{"compound": "SnGeS3", "space_group": "P2_1/c", "method": "DD-RSH-CAM with spin-orbit coupling", "computed band gap [eV]": 2.45, "experiment": "band gap = 2.23 eV"}